* EuPtIn4 (Cmcm, orthorhombic): r2SCAN largest local moment 6.84 μB, magnetization 0.00 T, magnitude of the spin polarization at the Fermi level 0.0 %, FM stabilisation energy against the most favourable competing order -10 meV per magnetic atom
* LaAc3Fe4O12 (Pmc21, orthorhombic): r2SCAN+U largest local moment 3.91 μB, magnetization 0.00 T, FM stabilisation energy against the most favourable competing order -262 meV per magnetic atom
* FeCo3Ge2 (Immm, orthorhombic): r2SCAN largest local moment 3.13 μB, magnetization 1.16 T, magnitude of the spin polarization at the Fermi level 100 %, FM stabilisation energy against the most favourable competing order 87.7 meV per magnetic atom
* BaMn2P2 (I4/mmm): r2SCAN largest local moment 3.70 μB, magnetization 0.00 T; vs expt.: ordered moment 4.2 μB (ThCr2Si2-type tetragonal, powder, for Mn, neutron diffraction)